First-principles data

We ran PET-OMat-S (machine-learned potential) on body-centered tetragonal niobium dioxide (I4₁/a) and found that its V/N is 12.3 Å³ per atom. In the lab, NbO2 (I41/a) shows a volume of 11.72 Å³/atom (diffraction).
When Ag₂AuIn₄ (C2/m) is calculated with GGA-PBEsol, the V/N is 22.5 Å³ per atom.